formula & symmetry & experiment & functional & ΔE_f [eV per atom] \\
\hline
Sr2LuTaO6 & R-3 & - & r2SCAN+rVV10 & -3.5 \\
ThSeS & P2_1/m, No. 11 & - & r2SCAN+rVV10 & -2.2 \\
TaO2Cl & P4/mmm, No. 123 & - & r2SCAN+rVV10 & -2.7 \\
YPaO4 & P4/mmm, No. 123 & - & r²SCAN & -4.0 \\
La3Fe4O12 & Pmm2 & - & r2SCAN+U & -2.4 \\
LaNi4Cu & P6/mmm, No. 191 & - & r²SCAN & -0.2 \\
KAs4O6F & P6mm, No. 183 & - & r2SCAN+rVV10 & -1.5 \\
CsCuHfSe2S & Cmcm, No. 63 & - & r²SCAN & -1.4 \\
LiFeO2 & P4_32_12, No. 96 & LiFeO2 (alloy, Fm-3m): formation enthalpy -750.7 kJ/mol (solution calorimetry) & r2SCAN+U & -1.9 \\
KCaCl3 & R3c & KCaCl3 (orthorhombic, Pnma): formation enthalpy -1244.3 kJ/mol, or -2.5793 eV/atom (298 K) & r²SCAN & -2.6 \\
Rb5(AsO4)(ClO4)2 & R3m, No. 160 & - & r2SCAN+rVV10 & -1.2 \\
Bi2FeCrO6 & Pc, No. 7 & - & r2SCAN+U & -1.7 \\
Ti3C2 & C2/m, No. 12 & - & r²SCAN & -0.9 \\
Li2FeF5 & C2/c & - & r2SCAN+U & -2.9 \\
Gd2S3-type Sc2O3 & Pnma, No. 62 & Sc2O3 (C-type (bcc), Ia-3): formation enthalpy -3.957 eV/atom (298.15 K) & HSE & -3.6 \\
CrTaCl7 & P4_2/mmc, No. 131 & - & r2SCAN+rVV10 & -1.5 \\